PBEsol gives a 2D sheet of GeSe (germanium monoselenide) (in-plane uniaxial ε = +0.8%, ⊥ shortest lattice translation) a calculated band gap of 2.20 eV.
PET-OMat-S (machine-learned potential) gives HfS<sub>2</sub> (hafnium disulphide) (space group P6<sub>3</sub>mc, #186) (remark: doubtful: it includes the strain energy of another functional's geometry) an E<sub>f</sub> of -1.57 eV per atom.
HSEsol gives a 2D sheet of InI (indium(I) iodide) (both in-plane lattice constants changed by -1.6%) a calculated minimum direct band gap of 2.540 eV.
PET-OMat-S (machine-learned potential) predicts that the Ce-Au-Pd-Cu compound Ce<sub>4</sub>AuPdCu<sub>2</sub> (space group Pmmm, #47) has a frequency of the lowest Γ-point optical mode (negative values denote imaginary frequencies) of -43.80 cm^-1.
PBE gives ordered In<sub>0.25</sub>Al<sub>0.75</sub>As (space group R3m, #160) (+1.6% biaxial strain in (0001), no Poisson relaxation) a mean nearest-neighbor separation of 2.516 Å, a shortest bond length from In to its first coordination sphere of 2.625 Å and a longest center-to-vertex distance in the In coordination polyhedron of 2.687 Å.
PBEsol gives Hf2Zr3O10 (space group C2/m) an E<sub>f</sub> of -3.56 eV per atom.
PBE+D3(BJ) predicts that HfTe2 (space group P-3m1) (at 6 GPa) has a N(E) within ~0.2 eV of E<sub>F</sub> of 0.328 states/eV per atom, an average electron speed at the Fermi level of 6.431 10⁵ m/s, a polarization-averaged intraband plasma energy of 4.009 eV, a basal-plane Drude plasma energy ħω_p of 4.552 eV, an unscreened plasma frequency along c of 2.604 eV and a mean ρ<sub>0</sub> × λ over crystal directions of 21.63 10⁻¹⁶ Ω m².
PBE+U gives the tin iron fluoride SnFe<sub>2</sub>F<sub>6</sub> (space group P4<sub>2</sub>/mnm, #136) a volume per atom of 14.8 A^3/atom.
PBE gives the Mg-Mn-Ga-Sn compound MgMn<sub>6</sub>Ga<sub>2</sub>Sn<sub>4</sub> (space group P6/mmm, #191) a highest spin magnetic moment among all atomic sites of 2.530 Bohr magnetons.
PBE gives SnGeO4 (space group Cmmm) (+0.75% shear strain between [010] and [001]) a frequency of the lowest Γ-point optical mode (negative values denote imaginary frequencies) of 120.5 cm^-1.
LAK gives a 2D sheet of GeBiSbS<sub>4</sub> (both in-plane lattice constants changed by +0.8%) (remark: doubtful) a VBM depth below vacuum of 6.15 eV.
PBEsol gives Hg4ZnSe5 (space group R3m) (+2% uniaxial strain along [0001]) a mean strain normal to the load axis of -0.648 %.
HSE06@PBE gives SnGe3I8 (space group P-6m2) a calculated minimum direct band gap of 2.607 eV.
PBEsol predicts that Y2NiAlO6 (space group R-3) (-2% biaxial strain in the (0001) plane) has a lattice parameter a of 5.216 Å, a c-axis length of 12.67 Å, a calculated density of 5.999 g cm⁻³, a mean nearest-neighbor separation of 1.935 Å, a shortest bond length from Y to its first coordination sphere of 2.200 Å and a longest center-to-vertex distance in the Y coordination polyhedron of 2.200 Å.
SCAN predicts that TiNbCSi (space group R3m, #160) has a calculated band gap of 0.00 eV.
r2SCAN predicts that L12 MnPt<sub>3</sub> (space group Pm-3m, #221) has a magnetic moment per atom of 1.16 μ_B/atom. Experimentally, MnPt3 (Pm-3m) has a saturation moment per atom of 1.03 μB (Cu3Au type, 77 K).
PET-MAD-S 1.6 (machine-learned potential) gives MoN (space group P63/mmc) (on the lattice of NbN) an incompressibility of 245 GPa. Experimentally, unstrained MoN (P63mc) has a bulk modulus of 345 GPa (powder, synchrotron X-ray diffraction in a diamond anvil cell).
PBEsol+U predicts that the magnesium zinc oxide MgZn<sub>2</sub>O<sub>3</sub> (space group Cm, #8) (ordering with Cm symmetry, 44% of pairs unlike) has a calculated minimum direct band gap of 1.921 eV. In experiments on MgZn2O3 (alloy, P63mc), the band gap is 3.99 eV (film, optical transmission).
r2SCAN predicts that the barium chromium oxide BaCrO<sub>3</sub> (space group Pm-3m, #221) (lattice parameters set to BaMoO<sub>3</sub> values) has a mean nearest-neighbor separation of 2.188 Å and a mean distance between the chromium site and the 6 closest atoms of 2.021 Å.
PBEsol predicts that HfSnGe<sub>2</sub>O<sub>8</sub> (space group I-4, #82) (under uniaxial strain of +1.6% in the [001] direction, other dimensions fixed) (remark: doubtful) has a hole effective mass m<sub>h</sub>* harmonically averaged over directions of 1.133 m0.
PBEsol predicts that alpha-germanium monotelluride (under an applied pressure of 3 GPa) has a lattice parameter a of 4.104 Å, a c-axis length of 10.19 Å, a calculated density of 6.710 g cm⁻³, a mean nearest-neighbor separation of 2.812 Å, a shortest bond length from Te to its first coordination sphere of 2.812 Å and a longest center-to-vertex distance in the Te coordination polyhedron of 3.026 Å. In experiments on GeTe (R3m) at ambient pressure, a = 4.163 Å (powder X-ray diffraction) and the density is 6.14 g/cm³.
MACE-MPA-0 (machine-learned potential) predicts that the tin cadmium zinc oxide SnCd<sub>3</sub>Zn<sub>2</sub>O<sub>6</sub> (space group P3m1, #156) has an E<sub>f</sub> of -1.23 eV per atom.
mBJ predicts that BiVO<sub>4</sub> (BVO) (space group Cmmm, #65) has an average electron effective mass of 0.66 m0.
LDA gives InSb<sub>3</sub>SeTe<sub>5</sub> (space group Pm, #6) an E<sub>f</sub> of -0.18 eV per atom.
PBE predicts that ordered Si<sub>0.5</sub>Sn<sub>0.5</sub>O<sub>2</sub> (space group Cmmm, #65) has a calculated density of 5.708 g cm⁻³, a mean nearest-neighbor separation of 1.854 Å, a lattice parameter a of 6.328 Å, a b lattice parameter of 6.506 Å, a c-axis length of 2.979 Å and a mean distance between the silicon site and the 6 closest atoms of 1.846 Å.
SevenNet-l3i5+D3(BJ) (machine-learned potential) gives the strontium scandium tantalum oxide Sr<sub>2</sub>ScTaO<sub>6</sub> (space group P4/mmm, #123) a stiffness matrix element C44 of 65.26 GPa.
r2SCAN gives half-Heusler hafnium nickel tin a calculated minimum direct band gap of 1.390 eV.
GW (G₀W₀@PBE) gives Na<sub>2</sub>GeO<sub>3</sub> (sodium germanate) (space group Cmc2<sub>1</sub>, #36) (under an applied pressure of 20 GPa) a calculated band gap of 5.40 eV.
rev-vdW-DF2 gives Ga<sub>2</sub>InB<sub>3</sub>P<sub>6</sub> (space group R3, #146) (under an applied pressure of 3 GPa) a volume per atom of 15.6 A^3/atom.
rigid-ion Morse (force field) gives Si2GeO6 (space group C222) (at 10 GPa) a volume per atom of 13.9 A^3/atom.
r2SCAN+SOC gives the V-W compound VW<sub>3</sub> (space group Cmmm, #65) (+0.8% (010) biaxial strain) a N(E) within ~0.2 eV of E<sub>F</sub> of 0.461 states/eV per atom, an average electron speed at the Fermi level of 5.534 10⁵ m/s, a strain energy E<sub>s</sub> of 2.586 meV/atom and a direction-averaged in-plane stress σ<sub>ip</sub> (positive for tension) of 3.402 GPa.
PBEsol predicts that Mg2GeSiN4 (space group Pc) has a volume per atom of 11.2 A^3/atom.